Simulation summary

Calculations on CsCl-type LiPd (+3% biaxial strain in (111), no Poisson relaxation) with HSE06 yield a calculated E_gap of 0.00 eV.
Calculations on Na₂Mg₂AsBi (P4mm) with HSE06 yield a me* of 0.10 m0.
Calculations on TaNbCN (R3m) with r2SCAN yield a resistivity–mean free path product in the basal plane of 6.828 10⁻¹⁶ Ω m² and a ρλ along the c-axis of 22.09 10⁻¹⁶ Ω m².
Calculations on ZnAl₂SeTe₃ (P1) with PBEsol yield an E_form of -0.50 eV/atom.
With PET-OMat-S (machine-learned potential), we obtain for Ga₃Al₃P₂Sb₄ (P3m1) (uniaxially strained by -1.5% along [11-20]) a min. optical phonon freq. at Γ (imag. as negative) of 29.56 cm⁻¹.
With GW (G₀W₀@r²SCAN), we obtain for Sr₂CuInO₃S (P4/nmm) a calculated E_gap of 1.75 eV. Measurements on Sr2CuInO3S (P4/nmm) find a band gap of 2.29 eV (powder, diffuse reflectance).
Calculations on LuCuOTe (P4/nmm) with HSE06 yield an elastic modulus C13 of 49.65 GPa, an elastic modulus C33 of 117.1 GPa, an elastic modulus C44 of 24.47 GPa, a Poisson's ratio νH in the Hill approximation of 0.305, a longitudinal wave speed cL in a polycrystal of 3.873 km/s and a shear sound speed (polycrystalline) of 2.050 km/s.
With r²SCAN+D3(BJ), we obtain for zinc tantalate (Imm2) a calculated E_gap of 3.40 eV. In the lab, ZnTa2O6 (Pbcn) shows a band gap of 4.36 eV.
Calculations on β-copper(I) tetraiodomercurate(II) (uniaxially strained by -1.5% along [001]) with PBEsol (remark: without LO-TO splitting) yield a top zone-centre optical mode of 148 cm⁻¹.
With PBEsol, we obtain for MgHgC4N4S4 (I-4) a calculated E_gap of 2.64 eV.
Calculations on Ba₂AuSb (Fm-3m) with HSE06 yield a calculated E_gap of 0.98 eV.
With rVV10, we obtain for TiPtSSe₃ (Pm) an E_form of -0.74 eV/atom.
Calculations on CdMg₃SeTe₃ (Amm2) with HSE03 yield a me* of 0.18 m0.
Calculations on Cu2CdSnSeTe3 (Cm) (+3% uniaxial strain along [010]) with LDA yield a DOS within ~0.2 eV of EF of 0.046 states/eV per atom, a strain energy per atom of 4.722 meV atom⁻¹ and a uniaxial tensile stress (negative in compression) of 1.831 GPa.
With HSE06+D3(BJ), we obtain for AgBrCl (P2₁/m) (uniaxially strained by -1% along [010]) a volume per atom of 24.9 Å³/atom.
With SCAN, we obtain for Sn4C5 (I4/m) a DOS within ~0.2 eV of EF of 0.615 states/eV per atom.